Simulation summary

Compound, Symmetry, System, Functional, Remark, Result, experiment
monoclinic TaW₃Ir₄Pt₄, C2/m, -, DFT (r2SCAN), -, density 20.93 g/cm³; cohesive energy 7.31 eV/atom; states at Fermi level 0.599 per eV per atom, -
ScInSe2, P63/mmc, (0001) surface, r2SCAN+rVV10, -, ionization energy 4.40 eV, -
trigonal TmPt₉Sb₂, P3̄m1, -, DFT (r2SCAN), -, bulk modulus 205 GPa, -
rhombohedral MgZrF₆ (magnesium fluorozirconate), R3̄, -, DFT (r2SCAN), -, net magnetic moment 0.00 μB/atom, -
tetragonal Zn₂SbI, I4̄2d, -, HSE06 with spin-orbit coupling, -, excess of the least direct gap over the band gap by HSE06 with spin-orbit coupling 0.00 eV; narrowing of HSE06's band gap by spin-orbit coupling 0.22 eV, -
tetragonal Ti₃PtCuAl₁₀, P4/mmm, -, DFT (r2SCAN), -, density 4.77 g/cm³; energy above competing phases 50 meV/atom; cohesive energy 4.47 eV/atom; states at Fermi level 0.45 per eV per atom, -
CaAl2S4, Fddd, -, DFT (r2SCAN), -, formation energy -1.64 eV/atom, -
orthorhombic Sr₂BiRhO₅, Pnma, -, r2SCAN+rVV10, -, formation energy -2.01 eV/atom, -
Pt3Al, I4/mcm, -, DFT (r2SCAN), -, shear modulus 75 GPa; Young's modulus 205 GPa, -
(001)-oriented monoclinic AuHf₃₀SbC₁₅TeBr₂₈ surface, Cm, -, DFT (r2SCAN), -, surface energy 0.07 J/m2, -
(230)-oriented monoclinic ZnBeAlPN₄ surface, Pc, -, DFT (r2SCAN), may be polar, surface energy 1.93 J/m2, -
(310)-oriented cubic Zr₇Co₄As₈ surface, F4̄3m, spin-paired calculation, DFT (r2SCAN), -, ionization energy 4.04 eV, -
hexagonal RbY₂Te₃, P6₃/mmc, -, r2SCAN+rVV10, -, bulk modulus 37 GPa, -
monoclinic Mg(BF₄)F, C2/c, -, r2SCAN+rVV10, -, net magnetic moment 0.00 μB/atom, -
(010)-oriented orthorhombic lutetium(III) fluoride surface, -, -, DFT (r2SCAN), -, ionization energy 9.40 eV, -
orthorhombic Bi₃SbS₆, Pmc2₁, -, r2SCAN+D4, -, mean surface energy of the equilibrium shape 0.35 J/m², -
SrZr2N3, P63/mmc, (0001) surface, DFT (r2SCAN), -, surface energy 1.12 J/m2, -
MgGaAlO4, P4122, -, DFT (r2SCAN), -, density 4.56 g/cm³; energy above competing phases -17 meV/atom; cohesive energy 5.62 eV/atom, -
Rb4Hf2B7N7F12, P3, -, DFT (r2SCAN), -, bulk modulus 45 GPa, -
olivine-type dicalcium germanate, -, -, hybrid DFT (HSE06), -, calculated least direct gap 5.56 eV, -
cubic Ba₂GaTaO₆, Fm3̄m, -, DFT (r2SCAN), -, static dielectric constant 28.3, -
trigonal Pt₂Ga₂Al, P3m1, -, r2SCAN+rVV10, -, density 11.54 g/cm³; energy above competing phases 36 meV/atom; cohesive energy 5.18 eV/atom; states at Fermi level 0.16 per eV per atom, -
FeIr2, Immm, (001) surface, DFT (r2SCAN), -, work function 4.28 eV, -
triclinic Sr₇HgSc₁₆Se₃₂, P1, -, HSEsol, -, density 4.53 g/cm³; energy above competing phases 41 meV/atom, -
orthorhombic Ba₃AlO₃NHF, Pnma, -, hybrid DFT (HSE06), -, calculated band gap 4.73 eV, -
YMg3N3, P63/mmc, -, DFT (r2SCAN), -, volume 13.1 Å³/atom, -
tetragonal SiO₂ (silicon(IV) oxide), I4₁/amd, -, DFT (r2SCAN), -, volume 8.5 Å³/atom, SiO2 (P3221): volume = 12.55 Å³/atom (diffraction)
tetragonal CaLa₂O₂, I4/mmm, -, DFT (PBEsol), -, density 3.95 g/cm³; energy above competing phases 148 meV/atom; states at Fermi level 0.69 per eV per atom, -
Rb3Ta2As4O12I, P21/c, -, DFT (r2SCAN), -, density 4.75 g/cm³; cohesive energy 4.97 eV/atom, -
monoclinic Na₆(BO₄)(BO₃), P2₁, -, hybrid DFT (HSE06), -, volume 12.0 Å³/atom, -
cubic Be₆SiCl₄F₁₂, I4̄3m, -, DFT (r2SCAN), -, shear modulus 29 GPa; Young's modulus 75 GPa, -
trigonal V₂TeO₈, P3̄, -, r2SCAN+U+rVV10, -, formation energy -1.77 eV/atom, -